Computed values

orthorhombic Be2BPN4 in Pmn2_1 / DFT-HSE06 / calculated least direct gap: 6.67 eV / density: 3.36 g/cm³ / energy above competing phases: 54 meV/atom
phenakite-type Be2GeO4 / DFT-HSE06 / calculated least direct gap: 6.22 eV
Zn10Si9P16Te4 in I-4 / r2SCANh / calculated least direct gap: 1.85 eV / calculated band gap with spin-orbit coupling: 1.74 eV / density: 3.99 g/cm³ / energy above competing phases: 37 meV/atom
hexagonal CeTa3S6 in P6_322 / DFT-HSE06 / calculated least direct gap: 1.16 eV
In2AlAsSe3 in P2221 / r2SCAN+rVV10 / calculated least direct gap: 1.04 eV
trigonal BiMgCdAlTe2 in P3m1 / DFT-HSE06 / calculated least direct gap: 1.02 eV
orthorhombic PbSn2S5 in Cmcm / r2SCAN+rVV10 / calculated least direct gap: 1.44 eV
orthorhombic PdBr2 in Pnnm / DFT-HSE06 / calculated least direct gap: 2.32 eV
PdP2 in C2/c / DFT-HSE06 / calculated least direct gap: 1.36 eV
elpasolite Cs2NaErF6 / DFT-HSE06 (remark: 4f levels left out) / calculated least direct gap: 9.31 eV
triclinic Ca9Sn3Si4O16I8 in P1 / DFT-HSE06 / calculated least direct gap: 4.15 eV / calculated band gap with spin-orbit coupling: 3.95 eV
Cu4Ge2HI4Br in P-3m1 / HSEsol / calculated least direct gap: 1.12 eV / calculated band gap with spin-orbit coupling: 0.99 eV / density: 5.26 g/cm³ / energy above competing phases: 32 meV/atom
MgCdZnAs2 in I41/acd / DFT-HSE06 / calculated least direct gap: 1.18 eV
cubic ZnBe3Te4 in P-43m / DFT-HSE06 / calculated least direct gap: 2.64 eV / calculated band gap with spin-orbit coupling: 2.33 eV / density: 5.22 g/cm³ / energy above competing phases: 23 meV/atom
LaBi5O9 in Cm / DFT-HSE06 / calculated least direct gap: 2.13 eV
orthorhombic CuHg2AlTe4 in Pmn2_1 / DFT-r2SCAN / calculated least direct gap: 0.48 eV
orthorhombic ScRuNOF6 in Imm2 / DFT-HSE06 / calculated least direct gap: 4.10 eV
orthorhombic Ti2Sn3O10 in Cmm2 / DFT-HSE06 / calculated least direct gap: 3.65 eV / calculated band gap with spin-orbit coupling: 3.65 eV / density: 5.98 g/cm³ / energy above competing phases: 39 meV/atom
CsDySiS4 in P212121 / DFT-HSE06 (remark: 4f levels left out) / calculated least direct gap: 3.95 eV
orthorhombic Cs2KCuSiTe4 in P2_12_12_1, spin polarization neglected / DFT-HSE06 / calculated least direct gap: 2.19 eV / density: 4.32 g/cm³
rutile PdO2 / DFT-HSE06 / calculated least direct gap: 0.57 eV / density: 7.39 g/cm³; vs expt.: density = 7.44 g/cm³ (rutile, powder, pycnometric)
monoclinic VWO4 in C2/m / DFT-HSE06 / calculated least direct gap: 1.23 eV
Mg2Al3CrS8 in R-3m / DFT-HSE06 / calculated least direct gap: 3.09 eV
monoclinic Rb2PbCdBr4Cl2 in P2_1/c / DFT-HSE06 / calculated least direct gap: 3.90 eV
MgMo2(OH)Te4Br in P3m1 / HSE06+D3 / calculated least direct gap: 0.96 eV / density: 6.97 g/cm³ / energy above competing phases: 66 meV/atom
cubic NiPd3O8 in P4_332 / DFT-HSE06 / calculated least direct gap: 3.07 eV
pyrite-type SnO2 in Pa-3 / DFT-HSE06 / calculated least direct gap: 2.68 eV; vs expt.: SnO2 (rutile, P42/mnm): band gap = 3.7 eV
beta-Si3N4 in P6_3/m / DFT-HSE06 / calculated least direct gap: 6.03 eV / density: 3.21 g/cm³ / energy above competing phases: -511 meV/atom; vs expt.: density = 3.1 g/cm³ (β, ceramic, hot-pressed); Si3N4 (cubic spinel, Fd-3m): band gap = 4.8 eV (powder, soft X-ray absorption and emission spectroscopy)
monoclinic NaCoGeO4 in P2/m / DFT-HSE06 / calculated least direct gap: 4.45 eV
orthorhombic TiGeO4 in P2_12_12 / DFT-HSE06 / calculated least direct gap: 3.96 eV / calculated band gap with spin-orbit coupling: 3.81 eV
orthorhombic Sc2Te3 in Fddd / DFT-HSE06 / calculated least direct gap: 0.69 eV / density: 5.21 g/cm³ / energy above competing phases: -64 meV/atom; vs expt.: Sc2Te3 (hexagonal): density = 5.29 g/cm³ (298 K)
Cd3TeO6 in R-3 / DFT-HSE06 / calculated least direct gap: 2.53 eV / calculated band gap with spin-orbit coupling: 2.47 eV / density: 6.87 g/cm³ / energy above competing phases: -72 meV/atom